Within GW (G₀W₀@r2SCAN), PbSnSTe (P2$_1$/m) is found to have a theoretical VBM–CBM gap of 0.83 eV. Within r2SCAN+rVV10, Sr$_6$SSe$_3$Te$_2$ (C2/m) (constrained to the Ba$_6$SSe$_3$Te$_2$ lattice) is found to have a theoretical VBM–CBM gap of 2.58 eV. Within DFT-LDA, ordered Sn$_{0.4}$Ge$_{0.6}$ (R3m) is found to have a theoretical VBM–CBM gap of 0.00 eV. delafossite silver aluminate (R-3m) ((10-10) biaxial strain, ε = +1.5%) was studied in GW (G₀W₀@HSE06), where its theoretical VBM–CBM gap equals 3.06 eV. Experimentally, unstrained AgAlO2 (3-layer polytype, R-3m) has a band gap of 3.2 eV (powder, diffuse reflectance). Within HSE06+D3(BJ), Sc$_2$SiGeS$_6$ (R3) is found to have a theoretical VBM–CBM gap of 1.99 eV. Sr$_3$OTe$_2$ (P-3m1) was studied in DFT (PBEsol), where its theoretical VBM–CBM gap equals 1.17 eV. SnSi7 (P-4m2) (+0.5% biaxial strain in the (001) plane) was studied in TPSS, where its theoretical VBM–CBM gap equals 0.31 eV. Within HSEsol, PdSn$_2$ (Pnnm) is found to have a theoretical VBM–CBM gap of 0.00 eV. In experiments on PdSn2 (I41/acd), the band gap is 0 eV (a metal, no gap). TaNiCu$_4$ (F-43m) (constrained to the TaPtCu$_4$ lattice) was studied in HISS, where its theoretical VBM–CBM gap equals 0.00 eV. CsCuC2 (P4/mmm) (on the lattice of RbCuC2) was studied in HISS+SOC, where its theoretical VBM–CBM gap equals 2.94 eV. Within MGGAC, GeSi7 (P-4m2) (+3% biaxial strain in the (001) plane) is found to have a theoretical VBM–CBM gap of 0.66 eV. Within DFT-LDA, AlGa2PSb2 (Cm) is found to have a theoretical VBM–CBM gap of 0.00 eV.